[r2SCAN meta-GGA] hexagonal manganese selenide (MnSe) (P6_3/mmc) (remark: not the ground state; doubtful: it relaxed to a cell whose proportions differ from the given one's by over 8%): mean atomic volume = 21 A^3/atom [measured: MnSe (P63mc): volume 24.70 Å³/atom (diffraction)]
[LDA+U] Bi2FeAlO6 (R-3), +2% biaxial strain in the (0001) plane: electron effective mass = 0.81 m_e
[PBE+D3(BJ)] trigonal MoSSe (P3m1), -1.5% biaxial strain parallel to (0001): strain perpendicular to the (0001) plane = 0.575 %
[SevenNet-l3i5 (machine-learned potential)] monoclinic ZnCd5S5Se (P2), [001] axis strained uniaxially by +3%: ΔE vs. the undeformed cell = 2.374 meV/atom, longitudinal stress in uniaxial tension (+) or compression (−) = 1.034 GPa
[HSE06 hybrid DFT] ordered W0.5Mo0.5Se2, 2D slab: calculated band gap E_g = 2.0 eV
[MACE-MPA-0 (machine-learned potential)] MnCoNi (I4mm): mean atomic volume = 11 A^3/atom
[TPSS] orthorhombic Au3Mn (Cmmm) (remark: not the ground state): total magnetic moment per atom = 1.1 Bohr magnetons per atom
[DFT (PBE)] tetragonal ZrNiP2 (P4/nmm): cell parameter a = 3.612 Å, unit-cell parameter c = 8.951 Å, crystal density = 6.024 g/cm^3, average nearest-neighbor distance = 2.464 Å
[r2SCAN meta-GGA] tetragonal NiCuCs2F6 (P4/mmm): largest on-site spin moment = 1.780 μ_B
[DFT (PBEsol)] rhombohedral MoZrLi2O6 (R3) (remark: doubtful): electron effective mass = 1.38 m_e
[vdW-DF-C09] monoclinic ordered Sc2Se0.5Te2.5 (Cm) (remark: doubtful: it includes the strain energy of another functional's geometry): E_f = -1.2 eV per atom
[DFT-LDA] titanium dioxide-II, +1% biaxial strain parallel to (100): mean atomic volume = 10 A^3/atom [measured: unstrained TiO2 (P42/mnm): volume 10.39 Å³/atom (300 K, diffraction)]
[DFT-LDA] CoCl2, sheet: largest on-site spin moment = 2.401 μ_B
[r2SCAN meta-GGA] trigonal ordered Mg0.25Zn0.75O (P3m1), +1.6% biaxial strain parallel to (0001): electron effective mass = 0.24 m_e
[HSE06 hybrid DFT] cubic calcium selenide (CaSe) (Fm-3m), lattice fixed to that of PbSe: calculated band gap E_g = 3.2 eV [measured: unstrained CaSe (NaCl type, Fm-3m): band gap 3.85 eV (single crystal, 2 K, indirect, X conduction band to Gamma valence band)]
[DFT-LDA] orthorhombic ordered Ta0.5Nb0.5P (Pmm2) (remark: doubtful): mean magnitude of the group velocity on the Fermi surface = 3.435 10⁵ m/s